DFT results

NbMo (space group Cmmm) by rSCAN -> volume 17 Å³/atom
CdHg2Zn2Te5 (space group Imm2) by DFT (r2SCAN) -> volume 33 Å³/atom
HfRu3AlN3 (space group P-6m2) by rVV10 -> volume 12 Å³/atom
Sr2InNbO6 (space group Fm-3m) by SevenNet-0 (machine-learned potential) -> volume 14 Å³/atom; vs measured: Sr2InNbO6 (P21/c): volume 13.36 Å³/atom (diffraction)
BaAgVF6 (space group P-31c) by PBE+U -> volume 18 Å³/atom
Rb3Na2Br5 (space group I4/mmm) by PET-MAD-S 1.6+D3(BJ) (machine-learned potential) -> volume 35 Å³/atom
Li6MnCl8 (space group Fm-3m) by DFT (r2SCAN) -> volume 18 Å³/atom
InGa3Se3S (space group P3m1) by PET-OMat-S+D3(BJ) (machine-learned potential) -> volume 25 Å³/atom
In2AlNSb2 (space group P3m1) by PBE+D4 -> volume 26 Å³/atom
MgCu2SiO4 (space group P-3m1) by MACE-MPA-0 (machine-learned potential) -> volume 11 Å³/atom
La2ScAlO6 (space group Fm-3m) by DFT (PBE) -> volume 12 Å³/atom
CoPd3 (space group P-6m2), at 2 GPa by PET-OMat-S (machine-learned potential) -> volume 14 Å³/atom
tetragonal CaCl2 by DFT (PBE) -> volume 29 Å³/atom; vs measured: CaCl2 (Pnnm): volume 28.09 Å³/atom (diffraction)
Se (space group Pbam) by r2SCAN+rVV10 -> volume 25 Å³/atom; vs measured: Se (P21/c): volume 29.25 Å³/atom (150 K, diffraction)
CoSb3 (space group Im-3) by LAK -> volume 25 Å³/atom; vs measured: volume 23.69 Å³/atom (diffraction)
hcp Sn (space group P63/mmc) by DFT (r2SCAN) -> volume 27 Å³/atom; vs measured: Sn (I41/amd): volume 27.06 Å³/atom (298 K, diffraction)
1T-HfSe2 (space group P-3m1) by r2SCAN+D3(BJ) -> volume 25 Å³/atom
ZnSiO3 (space group Ibam) by PET-OMat-S (machine-learned potential) -> volume 14 Å³/atom; vs measured: ZnSiO3 (C2/c): volume 11.05 Å³/atom (diffraction)
In2AlGaN4 (space group P3m1), +1.6% axial strain in the [11-20] direction by GFN1-xTB (tight binding) -> volume 15 Å³/atom
Mg4CdZnAs4 (space group Pm) by vdW-DF-cx -> volume 21 Å³/atom
LuGa2AlS6 (space group R3), under biaxial strain of +3% in the (0001) plane by DFT (PBEsol) -> volume 20 Å³/atom
CsCl-type AlPd by PET-MAD-S 1.6 (machine-learned potential) -> volume 14 Å³/atom
SnSi3Ge4 (space group Amm2) by GFN1-xTB (tight binding) -> volume 24 Å³/atom
BaMn3Sn6 (space group Cmcm) by DFT (PBE) -> volume 24 Å³/atom
Pb2SSe (space group R-3m) by PET-OMAD-S (machine-learned potential) -> volume 27 Å³/atom
FeCo2Ni3 (space group P2/m), under biaxial strain of +1.5% in the (001) plane by EAM (force field) -> volume 11 Å³/atom
AlB2As3 (space group P3m1) by DFT (LDA) -> volume 16 Å³/atom
GaAlN2 (space group P3m1) by PET-OMat-S (machine-learned potential) -> volume 11 Å³/atom
Fe3Co4PtPd4 (space group Pmm2) by DFT (PBEsol) -> volume 13 Å³/atom
Cd2SeTe (space group P3m1) by SevenNet-0 (machine-learned potential) -> volume 33 Å³/atom
hcp Cd (space group P63/mmc) by PET-OMat-S (machine-learned potential) -> volume 23 Å³/atom; vs measured: volume 21.59 Å³/atom (diffraction)
Mg3MnZn2O6 (space group P3m1) by DFT (PBEsol) (remark: not the ground state) -> volume 12 Å³/atom